rev-vdW-DF2 run on TaNbSn3S7Se3 in Cm (remark: doubtful: the gap is so narrow that the bands may be crossed or inverted) finished: calculated bandgap = 0.02 eV
r2SCAN run on Sr9In3O2 in P-3, Pb on the In site (PbIn) (site 1 of 2), on 1 of 9 sublattice sites finished: substitution energy E_sub = -0.91 eV
r2SCAN run on orthorhombic CaGe2O5, P on the O site (PO) (site 4 of 4), on 1 of 20 sublattice sites finished: net spin magnetization integrated over the cell = 1 μB, maximum spin magnetic moment on a single atom = 0.425 μB
HSE06 run on Au8Zn2Sn in C2/m (remark: doubtful: it includes the strain energy of another functional's geometry) finished: ΔH_f = -0.12 eV atom⁻¹
HSE06 run on V8Ru in I4/mmm finished: calculated bandgap = 0.00 eV
r2SCAN+D3(BJ)-ATM run on YSc3In3N7 in Cm, neutral In monovacancy (VIn) (site 1 of 3), 42-site supercell (remark: doubtful: the moment doesn't fit the electron count, so bands are partly filled on this k-mesh) finished: net spin magnetization integrated over the cell = 2.852 μB, maximum spin magnetic moment on a single atom = 0.436 μB
HSE06 run on Sb2Se2Te in R3m, Ir on the Sb site (IrSb) (next to 6 Se), on 1 of 14 sublattice sites finished: calculated maximum gap around the Fermi energy = 0.490 eV, calculated energy gap between occupied and unoccupied states = 0.490 eV
MS-PBEl run on ZrSSe in P2/m, neutral Zr monovacancy (VZr) (next to 2 S and 4 Se), 24-atom supercell, referenced to the pure elements (remark: doubtful: it includes the strain energy of another functional's geometry) finished: defect formation enthalpy ΔH_f = 6.60 eV
r2SCAN+rVV10 run on Pb3CdSSe3 in Imm2 finished: mean atomic volume = 26.9 Å³/atom
HISS run on hexagonal yttria (10-11) surface in P-3m1, 11.1 Å thick finished: calculated lowest direct bandgap = 1.629 eV; vs expt.: bulk Y2O3 (Ia-3): band gap = 5.6 eV (approximate)
r2SCAN run on CaMgAl in P-62m, Cd on the Al site (CdAl) (next to 6 Ca and 3 Mg), on 1 of 9 sublattice sites finished: DOS within ~0.4 eV of E_F = 0.597 states/eV per atom
HSE06 run on SrTeO3 in P21/c, S substituting for O (site 3 of 3), 1 in 24 finished: calculated maximum gap around the Fermi energy = 4.646 eV, calculated energy gap between occupied and unoccupied states = 4.646 eV
r2SCAN run on CdHg5Te6 in P31m finished: D_calc = 7.316 g/cm^3, nearest-neighbor distance averaged over all atoms = 2.846 Å, a = 8.040 Å, cell length c = 7.626 Å, avg. distance from Hg to its 4 NNs = 2.849 Å, avg. distance from Cd to its 4 NNs = 2.844 Å
r2SCAN+SOC run on TaNb2WSe8 in Pmm2, neutral Nb monovacancy (VNb) (site 1 of 2), 48-site supercell finished: DOS within ~0.4 eV of E_F = 0.437 states/eV per atom
HSE06 run on 2H-TaS2 in P63/mmc finished: DOS within ~0.4 eV of E_F = 0.549 states/eV per atom
PBEsol run on SrCaSi in P31m finished: a = 7.997 Å, cell length c = 4.774 Å
HSE06 run on YAlSi, (110) slab, roughly 7 angstroms thick, using the ordered phase's crystallographic axes, outermost aluminum atoms replaced by indium finished: calculated bandgap = 0.00 eV
rVV10 run on FeRu2B3 in R32 finished: ΔH_f = -0.17 eV atom⁻¹
TM run on TiNb3C3 (11-20) surface in R3m, 7.7 Å thick (remark: doubtful: it includes the strain energy of another functional's geometry) finished: surface energy γ = 3.52 J/m^2
PBEsol run on Ba4PtP, (001) film, about 10 Å thick (on the ordered crystal's own axes), with Au for the outermost Pt finished: DOS within ~0.2 eV of E_F = 1.055 states/eV per atom
LDA run on PtS2 (platinum disulfide) in Pbca, free-standing 2D crystal, number of layers: 2 finished: calculated bandgap = 1.40 eV; vs expt.: PtS2 (1T layered, P-3m1): band gap = 1.03 eV (few layers, film, 3.8 nm, 77 K, STS)
r2SCAN+rVV10 run on CdSb2 in P-3m1, Pb on the Sb site (PbSb), on 1 of 18 sublattice sites finished: DOS within ~0.4 eV of E_F = 0.412 states/eV per atom
SevenNet-l3i5 (machine-learned potential) run on Sr5MgSn2O in Cm finished: ΔH_f = -0.95 eV atom⁻¹
r2SCAN run on ordered PtS0.5Se1.5, free-standing 2D crystal finished: E_vac − E_CBM = 4.44 eV